First-principles data

CsRbAgSbCl6 (space group F-43m) by DFT-r2SCAN => average volume per atom 30.2 A^3/atom
LaNi2Ge2 (space group Fmmm, orthorhombic) by PET-OMat-S (machine-learned potential) => average volume per atom 17.5 A^3/atom
W2Mo (space group I4/mmm, tetragonal) by DFT-PBEsol => a 3.145 Å, unit-cell parameter c 9.448 Å, crystal density 16.48 g/cm3, average nearest-neighbor distance ⟨dNN⟩ 2.724 Å, minimum interatomic distance 2.724 Å
alpha-SnO (space group P4/nmm), neutral O vacancy, under +0.5% of biaxial strain in the (001) plane, 32-atom cell by vdW-DF-cx => N(E) within ~0.4 eV of EF 0.053 states/eV per atom
TiMoN2 (space group P-6m2, hexagonal) by PET-OMAD-S (machine-learned potential) => average volume per atom 9.5 A^3/atom
calcium chloride(111) surface (space group Fm-3m, cubic), 3.8-Å-thick slab by DFT-r2SCAN => average nearest-neighbor distance ⟨dNN⟩ 2.943 Å, slab thickness between the outermost nuclei 2.169 Å, minimum interatomic distance 2.943 Å
Ni3Fe (space group Pmmn, orthorhombic) by DFT-PBEsol => a 3.996 Å, unit-cell edge length b 4.936 Å, unit-cell parameter c 4.286 Å, crystal density 9.111 g/cm3, average nearest-neighbor distance ⟨dNN⟩ 2.450 Å, minimum interatomic distance 2.447 Å
titanium dioxide-B(001) surface, 6.3-Å-thick slab by PW91 => ionisation energy 6.75 eV [experiment: TiO2 (P42/mnm): ionisation energy 7.36 eV (single crystal, (001) face, photoelectron spectroscopy)]
Pb4SnSe5(010) surface (space group R-3m, rhombohedral), 4.3-Å-thick slab by DFT-PBEsol => surface energy per unit area 0.27 J m⁻²
Mg3F2Br4(100) surface (space group I4/mmm, tetragonal), 3.9-Å-thick slab by DFT-PBEsol => electron affinity χ 4.14 eV
In3NAsSb (space group P3m1), neutral In vacancy (next to 1 As and 3 Sb), 24-atom cell by DFT-PBE => N(E) within ~0.4 eV of EF 0.310 states/eV per atom
Al2InGa3As4N2 (space group Cm) by AM05 => electron effective mass m* 0.08 mₑ
Pb3S2Se(10-10) surface (space group P-3m1, trigonal), 11.0-Å-thick slab by SevenNet-0 (machine-learned potential) => surface energy per unit area 0.28 J m⁻²
barium diselenide(010) surface (space group C2/c, monoclinic), 9.6-Å-thick slab by HSE06@PBE => electron affinity χ 3.08 eV
Co4Pd3 (space group C2/m, monoclinic) by PET-OMat-S (machine-learned potential) => average volume per atom 13.0 A^3/atom
cadmium chloride (space group R-3m, rhombohedral), isolated sheet, 3 monolayers by r2SCAN+D3(BJ) => calculated band gap 4.36 eV [experiment: bulk CdCl2 (R-3m): band gap 6.4 eV (single crystal, near-normal-incidence reflectance)]
Pb3CdSSe3 (space group R3m, rhombohedral), neutral antisite Pb on the Cd sublattice, supercell size: 32 atoms by HSE03 => calculated largest gap near EF 0.607 eV, calculated occupied-unoccupied gap 0.607 eV
CdZn3O4 (space group P3m1), neutral Cd vacancy (site 2 of 2), 48-atom cell by DFT-r2SCAN (remark: doubtful: the moment doesn't fit the electron count, so bands are partly filled on this k-mesh) => total spin magnetic moment of the cell 1.75 μ_B, maximum site-projected spin moment 0.425 μ_B
CrMnB8(100) surface (space group C2/m, monoclinic), 10.8-Å-thick slab by DFT-PBE => N(E) within ~0.2 eV of EF 0.202 states/eV per atom
CdZnSe2(11-20) surface (space group P3m1, trigonal), 4.1-Å-thick slab by DFT-PBEsol => electron affinity χ 3.59 eV
alpha-quartz germanium dioxide(0001) surface (space group P3221, trigonal), 5.7-Å-thick slab by DFT-PBE => ionisation energy 8.25 eV
Hf4ZrC5 (space group C2/m, monoclinic) by DFT-PBEsol => ΔHf -0.99 eV per atom
cubic cadmium telluride by SevenNet-l3i5+D3(BJ) (machine-learned potential) => ΔHf -0.37 eV per atom [experiment: formation enthalpy -23 kcal/mol, or -0.499 eV/atom]
LaAlRu (space group Imma, orthorhombic) by DFT-r2SCAN (remark: doubtful: it includes the strain energy of another functional's geometry) => energy of mixing ΔE_mix (reference states: LaRu2 and LaAl2, both in space group Fd-3m) -151.4 meV per atom